DFT results

DFT (PBEsol) gives gamma′-TaCo3 (remark: without LO-TO splitting) a highest zone-center phonon of 267 cm-1.

PBE+D3(BJ) predicts that S (P3_221) (+3% uniaxial strain along [1-100]) has a volume of 24 Å³/atom. Experiment gives unstrained S (Fddd) a volume of 25.52 Å³/atom (diffraction).

DFT (PBEsol) predicts that Zr2VRu3Si3 (zirconium vanadium ruthenium silicide) (Amm2) (+4.5% uniaxial strain along [001]) has a lattice constant a of 3.530 Å, a lattice constant b of 11.08 Å, a lattice constant c of 6.919 Å, a density of 7.620 g/cm³, a mean distance to the nearest neighbour of 2.517 Å and a shortest distance from Si to its first shell of neighbours of 2.354 Å.

AM05 gives intermetallic CoAgCu2 (Pmm2) (-0.8% uniaxial strain along [001]) a density of states within about 0.2 eV of the Fermi level of 0.902 states/eV per atom, a mean Fermi velocity of 2.888 10⁵ m/s, a spin polarisation near the Fermi level of -62.25 %, a largest spin moment on one atom of 1.506 μB, an energy relative to the unstrained cell of 0.427 meV/atom and a uniaxial stress, positive in tension of -1.223 GPa.

PW91 gives L12 ScPt3 (Pm-3m) a calculated band gap of 0.0 eV.

PET-OMat-S+D3(BJ) (machine-learned potential) gives WMo3S4Se4 (P3m1) (+1.2% biaxial strain in the (0001) plane) a volume of 19 Å³/atom.

DFT (PBEsol) gives AgFeO2 (silver iron oxide) (R-3m) a density of states within about 0.2 eV of the Fermi level of 0.850 states/eV per atom, a mean Fermi velocity of 1.226 10⁵ m/s, a spin polarisation near the Fermi level of -89.01 % and a largest spin moment on one atom of 1.055 μB.

GFN1-xTB (tight binding) predicts that ordered Sn0.2Ge0.4Si0.4 (Cm) (+1.5% biaxial strain in the (001) plane) has a volume of 25 Å³/atom.

DFT (PBE) gives Ti2V3MoN6 (titanium vanadium molybdenum nitride) (P3m1) (at 10 GPa) a change in volume of -3.030 %.

DFT (PBEsol) gives Sc5In2N7 (scandium indium nitride) (C2/m) (-1.5% biaxial strain in the (001) plane) (remark: doubtful) a hole mass (harmonic mean over directions) of 0.487 m_e.

PBE+D3(BJ) predicts that orthorhombic MgSiN2 (Pna2_1) (+2.4% uniaxial strain along [010], other dimensions held) has an energy relative to the unstrained cell of 5.725 meV/atom and a uniaxial stress, positive in tension of 7.244 GPa.

SevenNet-l3i5 (machine-learned potential) gives ordered In0.5Ga0.5S (P4/mmm) a lowest optical phonon at the zone centre (negative if imaginary) of 63.09 cm⁻¹.

PBE+U gives Gd3Ni8Sb4 (gadolinium nickel antimonide) (Fm-3m) a volume of 17 Å³/atom.

DFT (PBEsol) predicts that cristobalite-type BAsO4 (I-4) (-3% biaxial strain in the (001) plane) has an energy relative to the unstrained cell of 4.477 meV/atom and a mean in-plane stress, positive in tension of -1.904 GPa.

hybrid DFT (HSE06) gives ordered Ga0.5Al0.5N (P3m1) (+2% uniaxial strain along [11-20]) a calculated band gap of 4.1 eV.

DFT (PBEsol) predicts that In (Pm-3m) (remark: doubtful) has a density of 6.987 g/cm³. In experiments on In (face-centred tetragonal, I4/mmm), the density is 7.3 g/cm³ (293.2 K).